Simulation summary

r2SCAN+D3(BJ)-ATM predicts that cubic GaSb has a mean atomic volume of 28.5 Å3/atom.

HISS predicts that TaNbAs2P2 (space group P1) has a mean atomic volume of 16.6 Å3/atom.

DFT-r2SCAN gives Co4Ga3Ge (space group P4/mmm) (under uniaxial strain of +0.5% in the [110] direction) a lattice parameter a of 2.865 Å, a lattice parameter c of 11.43 Å, a mass density of 9.155 g/cc, an avg. NN distance rNN of 2.456 Å, a minimum first-shell coordination distance d_min of Ga of 2.460 Å and a maximum first-shell bond length around gallium of 2.530 Å.

LAK predicts that Sn3Si (space group P-4m2) has a mixing enthalpy (reference states: Si and Sn, both in space group Fd-3m) of 143.6 meV atom⁻¹.

DFT-PBEsol predicts that TaTi5C3 (space group P31m) has a theoretical band gap Eg of 0.00 eV.

DFT-PBEsol predicts that RbScGeCl6 (space group P312) has a static εr of 10.8.

DFT-HSE06 predicts that ScZr3O (space group Pm-3m) has an E_form of -1.10 eV/atom.

Measurements on BaNbO3 (Pm-3m) at ambient pressure find a volume of 13.18 Å³/atom (diffraction). DFT-PBEsol gives cubic perovskite BaNbO3 (external pressure of 10 GPa) a mean atomic volume of 12.9 Å3/atom.

DFT-HSE06 gives La2SnTe (space group R-3m) a mean density of states in a window of roughly ±0.2 eV centred on EF of 0.173 states/eV per atom and an average vF of 4.623 10⁵ m/s.

DFT-r2SCAN gives W3N (space group P6322) (remark: without LO-TO splitting) a highest optical phonon frequency at Γ of 622 cm^-1.

MS1 gives MgCdZn2S4 (space group R3m) (remark: doubtful: it includes the strain energy of another functional's geometry) an E_form of -0.93 eV/atom.

DFT-r2SCAN predicts that Ga3AlN3As (space group Cm) has an E_form of -0.54 eV/atom.

r2SCAN+D3(BJ) gives TiSn2Se6 (space group P-31m) (keeping the TiSn2S6 lattice) (remark: without LO-TO splitting) a highest optical phonon frequency at Γ of 299 cm^-1.

DFT-r2SCAN gives Ca2RuNi2 (space group Immm) a dimensionless electron–phonon coupling λel-ph of 0.223 and an electronic mean free path at T = 300 K of 10.31 nm.

DFT-HSE06 gives MgLaGe2 (space group P4/mmm) a mean density of states in a window of roughly ±0.2 eV centred on EF of 0.466 states/eV per atom, an average vF of 6.686 10⁵ m/s, a GH of 37.64 GPa, a Hill-averaged Young's modulus of 94.19 GPa, a C11 of 98.22 GPa and a C12 of 38.48 GPa.

DFT-PBEsol gives Sr2BaBN3 (space group P4/mmm) a mean atomic volume of 18.6 Å3/atom.